Simulation summary

## C28H16N2 [C2/c, No. 15], shear strain of +1.2% between the [010] and [001] directions
r²SCAN+D3(BJ) results
computed minimum direct band gap: 1.683 eV

## Sr2Ge3Se8 [C2/m, No. 12], at 4 GPa
HSE06 results
computed minimum direct band gap: 0.473 eV

## chalcopyrite ZnSiAs2 [I-42d], +3.6% uniaxial strain along [001]
r2SCAN results
computed minimum direct band gap: 1.511 eV
experiment: unstrained ZnSiAs2 (chalcopyrite, I-42d): smallest direct gap = 2.12 eV (300 K, A transition, pseudodirect material)

## SnAsSe [Pnna]
B1WC results
computed minimum direct band gap: 2.169 eV

## CdSn4S5 [I4/mmm, No. 139]
HSE06 results
computed minimum direct band gap: 1.012 eV

## AlSBr [C2/m]
HSE06+D3 results
computed minimum direct band gap: 4.376 eV
relative total energy (P21/m phase taken as zero): -5.80 meV/atom

## Te2SeSO8 [Cm, No. 8], uniaxial [100] strain of -0.8%
GLLB-SC results
computed minimum direct band gap: 5.127 eV

## C8H6N2O2Te4 [P-1, No. 2], +2% (010) biaxial strain
PBEsol+D3(BJ) results
remark: doubtful: the gap is so narrow that the bands may be crossed or inverted
computed minimum direct band gap: 0.175 eV

## Ge2Bi2Te5 [Cm, No. 8]
evGW0@r²SCAN results
computed minimum direct band gap: 0.612 eV

## In2SnCl4 [C2/m, No. 12]
DD-RSH-CAM results
computed minimum direct band gap: 3.440 eV

## Pb2ScBiO6 [Fm-3m, No. 225]
vdW-DF3-opt1 results
computed minimum direct band gap: 1.850 eV

## BaSrY2O5 [P-1, No. 2], -1.5% (001) biaxial strain
optB88-vdW results
computed minimum direct band gap: 3.188 eV

## C7H9NO2S [P1, No. 1]
HSE06+D3 results
computed minimum direct band gap: 5.217 eV

## CaPtP6 [C2/m]
LDA results
remark: doubtful: the gap is so narrow that the bands may be crossed or inverted
computed minimum direct band gap: 0.575 eV

## CO2 [P42/mnm], at 4 GPa
optB88-vdW results
computed minimum direct band gap: 7.047 eV

## MgZn5S4Se2 [P3m1, No. 156]
GW (G0W0 from HSE06) results
computed minimum direct band gap: 3.271 eV

## Ag2SiSe3 [Cc, No. 9]
DD-PBE0 results
computed minimum direct band gap: 1.051 eV

## KNaBeGeCl6 [R3, No. 146]
PBEsol results
computed minimum direct band gap: 4.073 eV

## Sr10N4SeS3 [P1], -2% biaxial strain in the (010) plane
HSE03 results
computed minimum direct band gap: 1.595 eV
hole eff. mass (directional harmonic avg.): 1.781 m0
strain energy: 6.996 meV/atom
mean in-plane normal stress in the tension-positive convention: -2.259 GPa

## MgBe3Te4 [P-43m]
PBEsol results
computed minimum direct band gap: 1.977 eV

## stannite CZGeSe [I-42m, No. 121], at 1 GPa
r2SCAN results
remark: doubtful: the gap is so narrow that the bands may be crossed or inverted
computed minimum direct band gap: 0.135 eV
experiment: Cu2ZnGeSe4 (I-4) at ambient pressure: band gap = 1.38 eV (powder, diffuse reflectance)

## CdHfN2 [I41/amd]
RS-DDH results
computed minimum direct band gap: 2.378 eV
median of the energy distribution of optical transitions: 5.773 eV

## NaAlSe2 [I-42d, No. 122], constrained to the AgAlSe2 lattice
HSE12 results
computed minimum direct band gap: 4.684 eV
hole eff. mass (directional harmonic avg.): 1.630 m0

## InAl6P6Sb [R3m, No. 160], constrained to the GaAl6P6Sb lattice
HSE06 results
computed minimum direct band gap: 1.325 eV